Computed values

crystal  space group  case  theory  result  observed
HfS<sub>2</sub>SnTe<sub>2</sub>  P3m1, trigonal  neutral tin vacancy defect (VSn) (next to 6 S), 36-atom supercell  rVV10  density of states within about 0.4 eV of the Fermi energy 0.643 states/eV per atom  -
As<sub>4</sub>CuZr<sub>2</sub>  P-4m2, tetragonal  neutral antisite arsenic on the zirconium sublattice (AsZr), 28-atom supercell  optB88-vdW  density of states within about 0.4 eV of the Fermi energy 0.280 states/eV per atom  -
MnPt5P  P4/mmm  -  DFT (PBEsol)  density of states within about 0.4 eV of the Fermi energy 0.447 states/eV per atom; spin polarization ratio near the Fermi energy 35.60 %; max. atomic spin moment m<sub>s</sub> 3.941 μ_B  ordered moment = 3.051 μB (for Mn, 9 K, powder neutron diffraction)
CuLi<sub>5</sub>Zn  C2, monoclinic  -  DFT (r2SCAN)  density of states within about 0.4 eV of the Fermi energy 0.347 states/eV per atom  -
Hf<sub>2</sub>PdSi<sub>2</sub>  Immm, orthorhombic  arsenic incorporated on the silicon sublattice (AsSi), 1/16 substitution  rev-vdW-DF2  density of states within about 0.4 eV of the Fermi energy 0.517 states/eV per atom  -
CHf<sub>3</sub>SiTa  Aem2, orthorhombic  -  optB86b-vdW  density of states within about 0.4 eV of the Fermi energy 0.429 states/eV per atom  -
CaGaZn<sub>3</sub>  I4mm, tetragonal  lead incorporated on the gallium sublattice (PbGa), 1/5 substitution  DFT (r2SCAN)  density of states within about 0.4 eV of the Fermi energy 0.369 states/eV per atom  -
Mg14NiSn  P-6m2  -  rMS-RPBEl  density of states within about 0.4 eV of the Fermi energy 0.362 states/eV per atom  -
Ru<sub>2</sub>Si<sub>2</sub>Zr  I4/mmm, tetragonal  -  hybrid DFT (HSE06)  density of states within about 0.4 eV of the Fermi energy 0.268 states/eV per atom; Hill-averaged shear modulus G<sub>H</sub> 99.65 GPa; E<sub>VRH</sub> 258.2 GPa; elastic stiffness coefficient c<sub>11</sub> 344.1 GPa; elastic stiffness coefficient c<sub>12</sub> 158.7 GPa; elastic stiffness coefficient c<sub>13</sub> 136.3 GPa  -
P<sub>4</sub>Rh<sub>7</sub>Sc<sub>3</sub>  C2/m, monoclinic  neutral scandium vacancy defect (VSc) (14-fold site), 28-atom supercell  vdW-DF-C09  density of states within about 0.4 eV of the Fermi energy 0.514 states/eV per atom  -
ordered Hf<sub>0.5</sub>Ti<sub>0.5</sub>Se<sub>1.5</sub>Te<sub>0.5</sub>  P2<sub>1</sub>/m, monoclinic  neutral antisite tellurium on the hafnium sublattice (TeHf), 24-atom supercell  HISS  density of states within about 0.4 eV of the Fermi energy 0.143 states/eV per atom  -
As<sub>3</sub>Sc<sub>10</sub>Se<sub>3</sub>  P31m, trigonal  -  DFT (PBEsol)  density of states within about 0.4 eV of the Fermi energy 0.695 states/eV per atom  -